DFT results

Crystal, Symmetry, System, measured, Functional, Calculated minimum direct energy gap [eV]
wurtzite cadmium sulfide, -, at 6 GPa, CdS (P63mc) at ambient pressure: band gap 2.5 eV, PBE, 1.363
NaSbF6, Fm-3m, at 5 GPa, -, PBE, 5.532
rock-salt BaSe, Fm-3m, -, "smallest direct gap 3.66 eV (NaCl structure, 2 K, at X)", PBE0@PBE, 3.673
reidite (zirconium silicate), I41/a, -, -, PBEsol, 4.320
Al3PSb2, I-4m2, -, -, HSE06@PBE, 1.464
3C-SiC, F-43m, -, "smallest direct gap 6.0 eV (3C, 298 K)", HSE06@PBE, 5.772
LaCuSe2, R-3m, -, -, PBE, 2.207
potassium dichloroiodate, R-3m, -, -, PBEsol0, 4.126